Calculated properties

RPBE gives tetragonal KMgAs (space group P4/nmm) an elastic stiffness constant C33 of 30.63 GPa, an elastic stiffness constant C44 of 13.23 GPa, a Poisson's ratio (Hill) of 0.207, a v_L (polycrystal) of 4.141 km s⁻¹, a shear sound speed (polycrystalline) of 2.517 km s⁻¹ and an elastic-constant Debye temperature T_D of 270.1 K. DFT (r2SCAN) gives trigonal CaMg2Sb2 (space group P-3m1) an elastic stiffness constant C33 of 74.48 GPa, an elastic stiffness constant C44 of 30.26 GPa, a Poisson's ratio (Hill) of 0.225, a v_L (polycrystal) of 4.623 km s⁻¹, a shear sound speed (polycrystalline) of 2.754 km s⁻¹ and an elastic-constant Debye temperature T_D of 297.0 K. Experiment gives CaMg2Sb2 (P-3m1) a longitudinal speed of sound of 4.33 km/s (polycrystal) and a transverse speed of sound of 2.716 km/s (polycrystal). DFT (PBE) predicts that tetragonal In2GaP3 (space group I-4m2) has an elastic stiffness constant C33 of 98.52 GPa, an elastic stiffness constant C44 of 46.56 GPa, a Poisson's ratio (Hill) of 0.263, a Vickers hardness H_V from an empirical formula of 5.451 GPa, a v_L (polycrystal) of 5.032 km s⁻¹ and a shear sound speed (polycrystalline) of 2.854 km s⁻¹. DFT (PBEsol) predicts that α-quartz SiO2 has an elastic stiffness constant C33 of 92.83 GPa, an elastic stiffness constant C44 of 52.88 GPa, a v_L (polycrystal) of 5.690 km s⁻¹, a shear sound speed (polycrystalline) of 3.894 km s⁻¹ and an elastic-constant Debye temperature T_D of 539.5 K. Experiment gives SiO2 (P3221) a C33 of 106.1 GPa (α (trigonal), single crystal, 298 K), a C44 of 58.2 GPa (quartz, trigonal, single crystal, 298 K), a longitudinal speed of sound of 6.05 km/s (quartz, isotropic average), a transverse speed of sound of 4.09 km/s (295 K, Voigt-Reuss-Hill average of measured elastic constants) and a Debye temperature of 586 K (quartz, single crystal). DFT (PBEsol) predicts that rhombohedral GaAlS3 (space group R-3) has an elastic stiffness constant C33 of 169.5 GPa, an elastic stiffness constant C44 of 30.94 GPa and a directionally averaged hole effective mass (harmonic mean) of 0.601 mₑ. DFT (PBE) predicts that Al2BAs3 (space group P3m1) has an elastic stiffness constant C33 of 182.7 GPa, an elastic stiffness constant C44 of 41.41 GPa, a Poisson's ratio (Hill) of 0.245, a Vickers hardness H_V from an empirical formula of 7.074 GPa, a v_L (polycrystal) of 5.942 km s⁻¹ and a shear sound speed (polycrystalline) of 3.453 km s⁻¹. rev-vdW-DF2 gives trigonal ZrSSe (space group P3m1) an elastic stiffness constant C33 of 42.29 GPa and an elastic stiffness constant C44 of 12.13 GPa. DFT (PBEsol) predicts that 2H-SiC (space group P63mc) (started as wurtzite) has an elastic stiffness constant C33 of 545.2 GPa, an elastic stiffness constant C44 of 150.0 GPa, a relative energy E_rel (reference: P63mc structure) of 2.92 meV/atom, a Poisson's ratio (Hill) of 0.174, a Vickers hardness H_V from an empirical formula of 27.89 GPa and a v_L (polycrystal) of 12.07 km s⁻¹. Measurements on SiC (6H, P63mc) find a Poisson's ratio of 0.17. Measurements on SiC (phase not stated) find a Knoop hardness of 2600 kgf/mm² (298 K) and a longitudinal speed of sound of 12099 m/s (ceramic). DFT (PBE) gives tetragonal Ba2HfZrO6 (space group P4/mmm) an elastic stiffness constant C33 of 296.4 GPa and an elastic stiffness constant C44 of 93.60 GPa. DFT (PBEsol) gives ScN (space group P63mc) (on the lattice of InN) an elastic stiffness constant C33 of 128.7 GPa, an elastic stiffness constant C44 of 58.32 GPa, a Poisson's ratio (Hill) of 0.280, a v_L (polycrystal) of 7.336 km s⁻¹, a shear sound speed (polycrystalline) of 4.056 km s⁻¹ and an elastic-constant Debye temperature T_D of 539.7 K. In the lab, unstrained ScN (Fm-3m) shows a Debye temperature of 721 K. DFT (PBE) gives tetragonal TiO2 (space group P42/mnm) (on the lattice of SnO2) an elastic stiffness constant C33 of 195.3 GPa, an elastic stiffness constant C44 of 64.15 GPa, a Poisson's ratio (Hill) of 0.161, a v_L (polycrystal) of 6.181 km s⁻¹, a shear sound speed (polycrystalline) of 3.929 km s⁻¹ and an elastic-constant Debye temperature T_D of 549.4 K. As measured, unstrained TiO2 (rutile, P42/mnm) has a C33 of 483.95 GPa (single crystal, 298 K), a C44 of 124 GPa (298 K), a Poisson's ratio of 0.278, a longitudinal speed of sound of 9.21 km/s (isotropic polycrystalline average), a transverse speed of sound of 5.076 km/s (single crystal, 298 K, Hill average from single-crystal constants, Brillouin scattering) and a Debye temperature of 780.1 K (298 K, from elastic constants, Hill average of single-crystal elastic constants, ultrasonic pulse). vdW-DF2 gives tetragonal ReMoO6 (space group P4mm) an elastic stiffness constant C33 of 180.3 GPa, an elastic stiffness constant C44 of 55.33 GPa, a Poisson's ratio (Hill) of 0.283, a v_L (polycrystal) of 7.083 km s⁻¹, a shear sound speed (polycrystalline) of 3.895 km s⁻¹ and an elastic-constant Debye temperature T_D of 530.9 K.